Computed values

full-Heusler Pd2HfIn by vdW-DF2 => volume 19.4 Å³ per atom
CrB in Cmcm by vdW-DF2 => volume 8.7 Å³ per atom; vs expt.: volume 8.55 Å³/atom (diffraction)
cesium silver vanadium sulfide (Cs2AgVS4) in #70 by vdW-DF3-opt2 => volume 29.9 Å³ per atom; vs expt.: volume 30.87 Å³/atom (diffraction)
LuCoC2 in Amm2 by r²SCAN+D3 => volume 11.1 Å³ per atom
AgBiP2S6 in #2 by r²SCAN0 => volume 23.1 Å³ per atom; vs expt.: volume 21.67 Å³/atom (293 K, diffraction)
monoclinic violet tungsten oxide by PBE0 => volume 13.1 Å³ per atom; vs expt.: volume 13.16 Å³/atom (diffraction)
AuI in P42/ncm by revPBE+D3 => volume 30.4 Å³ per atom; vs expt.: volume 32.48 Å³/atom (diffraction)
barium manganese fluoride in #36 by optB88-vdW => volume 15.9 Å³ per atom; vs expt.: volume 15.93 Å³/atom (245 K, diffraction)